Calculated properties

* Rb₂SnBr₆ (No. 87): evGW0@r2SCAN computed E_g^dir 3.897 eV
* ordered Ge₀.₂₅Si₀.₇₅ (No. 122), +3% [100] uniaxial strain: mBJ computed E_g^dir 1.151 eV
* Ag₂CdSiS₄ (No. 121): HISS computed E_g^dir 2.758 eV; vs measured: Ag2CdSiS4 (Pmn21): band gap 2.56 eV (powder, diffuse reflectance)
* Ga₄GeAs₂Se (No. 121), at the lattice parameters of Ga₄GeSb₂Se: HSE computed E_g^dir 0.274 eV
* AgBiF₄ (No. 141), biaxially strained by +0.8% in the (001) plane: CAM-B3LYP computed E_g^dir 8.162 eV, strain energy 0.716 meV atom⁻¹, mean in-plane stress (negative in compression) 0.926 GPa
* orthorhombic-II HfO₂, uniaxial ε_[010] = -3%, ε_⊥ = 0: HSE computed E_g^dir 4.679 eV; vs measured: unstrained HfO2 (monoclinic, P21/c): smallest direct gap 5.61 eV (powder, 300 K, diffuse reflectance)
* β-HgS: PBEsol0 computed E_g^dir 0.504 eV; vs measured: HgS (F-43m): optical gap 0.54 eV (film, absorption edge from transmission and reflection)
* Mg₇Se₂Te₅ (No. 160), under +5.4% shear between [11-20] and [0001]: r²SCAN computed E_g^dir 2.430 eV
* NaK₂P (No. 225): HSEsol computed E_g^dir 0.941 eV
* AlGa₂NAs₂ (No. 44), +0.75% [100] uniaxial strain: HSE computed E_g^dir 0.483 eV
* CsAg₂YCl₆ (No. 148): rVV10 computed E_g^dir 3.005 eV
* ordered Mg₀.₅Zn₀.₅S (No. 115): HSE computed E_g^dir 3.839 eV
* ScAl4N5 (I-4m2), -2.25% uniaxial strain along [100]: r2SCAN+rVV10 computed E_g^dir 2.937 eV; vs measured: Al0.8Sc0.2N (alloy, P63mc): band gap 5.0 eV (film, absorption edge from spectroscopic ellipsometry)
* chalcopyrite CdGeP2 (I-42d), -1% biaxial strain in the (110) plane: HISS computed E_g^dir 2.180 eV, strain energy 2.258 meV atom⁻¹, mean in-plane stress (negative in compression) -1.646 GPa; vs measured: unstrained CdGeP2 (I-42d): band gap 1.8 eV (0 K)
* brownmillerite Sr₂In₂O₅: HSE computed E_g^dir 2.319 eV
* Sb₂SnSe₅ (No. 1), biaxially strained by -0.8% in the (001) plane: HISS computed E_g^dir 2.578 eV